tetragonal V<sub>2</sub>MoRu (P4/mmm) was studied in DFT (r2SCAN), where its volume equals 14 Å³ per atom.

Within DFT-PBEsol, rhombohedral HfSnS<sub>2</sub> (R-3m) is found to have a volume of 23 Å³ per atom.

Within DFT (r2SCAN), trigonal La<sub>2</sub>SeSHF (P3m1) (superlattice period 1 + 1) is found to have a volume of 20 Å³ per atom.

In the lab, TaN (P-62m) shows a volume of 11.34 Å³/atom (diffraction). hexagonal TaN (P-62m) was studied in hybrid DFT (HSE06), where its volume equals 11 Å³ per atom.

Experimentally, CaCd2Sb2 (P-3m1) at ambient pressure has a volume of 28.44 Å³/atom (diffraction). CaCd2Sb2 (P-3m1) (at 8 GPa) was studied in PET-OMAD-S (machine-learned potential), where its volume equals 24 Å³ per atom.

Within DFT-PBEsol, tetragonal MoGe (P4/nmm) is found to have a volume of 15 Å³ per atom.

tetragonal TiMoSb (I4mm) was studied in vdW-DF3-opt2, where its volume equals 17 Å³ per atom.

Within DFT (r2SCAN), CaGe4O9 (C2) (+0.5% biaxial strain in the (010) plane) is found to have a volume of 12 Å³ per atom.